{"formula": "hexagonal O₂Si", "sg": "P6₃22, #182", "experimental value": "O2Si (amorphous): electron mass = 0.5 m_e (film, tunnelling effective mass, thermally grown thin oxide, Fowler-Nordheim tunnelling)", "xc": "GGA-PBEsol", "electron band mass [m_0]": 0.57}
{"formula": "rhombohedral Co₄CuTi₃", "sg": "R3̄m, #166", "xc": "PET-OMat-S (machine-learned potential)", "polycrystalline shear modulus in the Voigt-Reuss-Hill approximation [GPa]": 44.15, "VRH Young's modulus [GPa]": 121.9, "elastic constant C11 [GPa]": 265.5, "elastic constant C12 [GPa]": 135.6, "elastic constant C13 [GPa]": 112.5, "elastic constant C33 [GPa]": 278.0}
{"formula": "cubic CdLa₃O", "sg": "Pm3̄m, #221", "case": "on the lattice of La3ZnO", "xc": "GGA-PBEsol", "average DOS within approximately ±0.2 eV of the Fermi level [states/eV per atom]": 0.683}
{"formula": "FeSbO4", "sg": "I41md", "case": "spins alternating (001) planes", "xc": "SCAN", "remark": "doubtful: it includes the strain energy of another functional's geometry", "energy relative to the ferromagnetically initialized state [meV per Fe atom]": -459.3}
{"formula": "orthorhombic O₄SiSn", "sg": "Pmma, #51", "xc": "HSE12s", "computed E_gap [eV]": 4.7}
{"formula": "hexagonal InK₂", "sg": "P6/mmm, #191", "xc": "HSE", "average DOS within approximately ±0.2 eV of the Fermi level [states/eV per atom]": 0.743, "mean Fermi speed [10⁵ m/s]": 3.598, "polycrystalline shear modulus in the Voigt-Reuss-Hill approximation [GPa]": 3.73, "VRH Young's modulus [GPa]": 9.74, "elastic constant C11 [GPa]": 18.28, "elastic constant C12 [GPa]": 9.41}
{"formula": "tetragonal S₄V₅", "sg": "I4/m, #87", "experimental value": "volume = 14.47 Å³/atom (diffraction)", "xc": "PET-OMAD-S (machine-learned potential)", "mean atomic volume [Å3/atom]": 14}
{"formula": "orthorhombic CaCuF₂O₂Sr", "sg": "Cmcm, #63", "xc": "r²SCAN", "volumetric mass density [g/cm³]": 4.639, "⟨dNN⟩ [Å]": 2.201, "length of lattice vector a [Å]": 5.530, "lattice constant b [Å]": 12.29, "unit-cell edge length c [Å]": 5.504, "avg. NN distance at the Ca site (8 neighbors) [Å]": 2.461}
{"formula": "tetragonal MoNb₇", "sg": "P4/mmm, #123", "case": "+0.75% biaxial strain in the (110) plane", "xc": "vdW-DF-C09", "average DOS within approximately ±0.2 eV of the Fermi level [states/eV per atom]": 1.296}
{"formula": "monoclinic Au₂Co₂O₆Te", "sg": "C2/m, #12", "case": "+1.5% biaxial strain in the (010) plane", "xc": "r²SCAN", "maximum first-shell bond length around tellurium [Å]": 1.986, "strain perpendicular to the (010) plane [%]": -1.090}
{"formula": "monoclinic As₃CdIn₂PSn", "sg": "Cm, #8", "case": "Cm order with 67% unlike pairs", "xc": "HSE", "computed E_gap [eV]": 0.6}
{"formula": "rhombohedral Co₃NbRuTa", "sg": "R3m, #160", "case": "+1.6% biaxial strain in the (11-20) plane", "xc": "GGA-PBEsol", "strain perpendicular to the (112̄0) plane [%]": -1.287}
{"formula": "Ca2PtNi3P4", "sg": "P-4m2", "xc": "r²SCAN", "remark": "doubtful: it includes the strain energy of another functional's geometry", "formation energy per atom [eV per atom]": -0.9}
{"formula": "orthorhombic AuNi₄", "sg": "Immm, #71", "xc": "r²SCAN", "volumetric mass density [g/cm³]": 11.91, "⟨dNN⟩ [Å]": 2.439, "length of lattice vector a [Å]": 2.634, "lattice constant b [Å]": 3.435, "unit-cell edge length c [Å]": 13.30, "avg. NN distance at the Au site (12 neighbors) [Å]": 2.663}
{"formula": "tetragonal CCrN₂Ta₂", "sg": "I4/mmm, #139", "xc": "PET-OMat-S (machine-learned potential)", "K0 [GPa]": 249}
{"formula": "Mg2SnS4", "sg": "I-42m", "case": "+1.2% biaxial strain in the (100) plane", "xc": "HSE06+BSE", "binding energy of the first direct exciton [eV]": 0.642, "lowest bright exciton energy [eV]": 3.028, "n_BSE(589 nm)": 2.334}
{"formula": "ScNiBi2", "sg": "P4/nmm", "case": "at 1.5 GPa", "xc": "r²SCAN", "length of lattice vector a [Å]": 4.433, "unit-cell edge length c [Å]": 8.909, "volumetric mass density [g/cm³]": 9.893, "⟨dNN⟩ [Å]": 2.834, "distance from nickel to the closest atom in its first coordination shell [Å]": 2.620, "maximum first-shell bond length around nickel [Å]": 3.135}
{"formula": "triclinic C₆H₆N₄O₂", "sg": "P1̄, #2", "case": "+1.5% biaxial strain in the (001) plane", "xc": "HISS", "computed minimum direct band gap [eV]": 4.775}
{"formula": "hexagonal I₃Mn", "sg": "P6₃/mcm, #193", "case": "spins up-up-down-down", "xc": "BEEF-vdW", "computed E_gap [eV]": 0.0}
{"formula": "Sr3GeO5", "sg": "P-43m", "xc": "LDA", "electron band mass [m_0]": 0.38}
{"formula": "tetragonal Ni₂Si₂Zr", "sg": "I4/mmm, #139", "case": "+2% biaxial strain in the (001) plane, other dimensions held", "xc": "HSE", "computed E_gap [eV]": 0.0}
{"formula": "BaSrNiSbO6", "sg": "F-43m", "xc": "mBEEF", "formation energy per atom [eV per atom]": -2.1}
{"formula": "orthorhombic Cu₂Se₄SiZn", "case": "at 1 GPa", "xc": "r²SCAN", "mean atomic volume [Å3/atom]": 21}
{"formula": "CsMnBr3", "sg": "P63/mmc", "case": "+2% biaxial strain in the (0001) plane, other dimensions held", "xc": "HSE", "remark": "not the ground state", "computed E_gap [eV]": 3.6}
{"formula": "tetragonal Br₄Cl₂Cs₂Ru", "sg": "I4/mmm, #139", "xc": "BLYP", "computed E_gap [eV]": 0.0}
{"formula": "orthorhombic FeMn₃Pd₃Pt", "sg": "Pmm2, #25", "xc": "SevenNet-0 (machine-learned potential)", "remark": "not the ground state; without LO-TO splitting", "highest phonon wavenumber at q = 0 (without LO–TO splitting) [cm-1]": 224}
{"formula": "hexagonal PdScSn", "sg": "P6̄2m, #189", "case": "+2% uniaxial strain along [0001], other dimensions held", "xc": "v2-sregTM", "average DOS within approximately ±0.2 eV of the Fermi level [states/eV per atom]": 0.372}
{"formula": "tetragonal AsAu₂GaSe₄", "sg": "I4̄, #82", "xc": "HSE", "computed minimum direct band gap [eV]": 1.365}
{"formula": "orthorhombic Se₈TaW₃", "sg": "Imm2, #44", "case": "+1.5% uniaxial strain along [100], other dimensions held", "xc": "rev-vdW-DF2", "computed E_gap [eV]": 0.0}
{"formula": "triclinic C₂₀H₁₆Cl₄Cu₄P₄", "sg": "P1̄, #2", "xc": "DD-RSH-CAM", "computed E_gap [eV]": 3.5}
{"formula": "orthorhombic AlAuMnNi", "sg": "Pmmm, #47", "xc": "PET-OMat-S (machine-learned potential)", "remark": "not the ground state", "formation energy per atom [eV per atom]": -0.3}
{"formula": "CsCl-type LuZn", "case": "-0.8% biaxial strain in the (001) plane", "experimental value": "unstrained LuZn (Pm-3m): volume = 21.27 Å³/atom (diffraction)", "xc": "GGA-PBEsol", "mean atomic volume [Å3/atom]": 20}